Simulation summary

## V2OsSi (P42/mmc, tetragonal)
r2SCAN results
magnetic moment: 0.00 Bohr magnetons per atom

## Ba2AuBi (Fm-3m, cubic)
r2SCAN+rVV10 results
calculated density: 7.97 g/cm^3
cohesive energy (E_coh): 3.73 eV per atom

## BiCuSCl2 (Cmcm, orthorhombic)
r2SCAN+rVV10 results
cell volume per atom: 21.4 Å^3/atom
observed: volume 21.81 Å³/atom (diffraction)

## SbICl2 (P21/m)
r2SCAN+rVV10 results
heat of formation: -0.83 eV per atom